We ran GGA-PBEsol on La3FeGaS7 (space group P63) (spin-paired calculation) and found that its volume is 21.3 Å³ per atom. Experiment gives La3FeGaS7 (P63) a volume of 22.52 Å³/atom (173 K, diffraction).
We ran evGW@r²SCAN on CdNi2Br6 (space group P-31m) and found that its calculated band gap is 5.42 eV.
We ran HLE17 on TiNbV2N4 (space group P4/mmm) (at the lattice parameters of ZrNbV2N4) and found that its density of states within about 0.2 eV of the Fermi level is 0.753 states/eV per atom, its spin polarisation near the Fermi level is 63.41 % and its largest spin moment on one atom is 2.286 μB.
When ordered W0.25Mo0.75S0.25Se1.75 (space group P3m1) is calculated with HSE, the calculated smallest direct gap is 1.190 eV.
We ran GGA-PBEsol on LiCa5Ag5Sn (space group Imm2) and found that its volume is 23.2 Å³ per atom.
When Sn3Ge2Si7 (space group Cm) (+2.4% uniaxial strain along [001]) is calculated with GFN1-xTB (tight binding), the energy relative to the unstrained cell is 2.707 meV/atom and the uniaxial stress, positive in tension is 1.305 GPa.
When FeNb2S6 (space group Cm) (ε_[010] = -1.6%, uniaxial) is calculated with LDA (remark: doubtful), the mean electron effective mass is 0.50 electron masses.
When Mn2Au4Ag3 (space group C2/m) is calculated with GGA-PBEsol, the net magnetic moment is 0.93 μB per atom.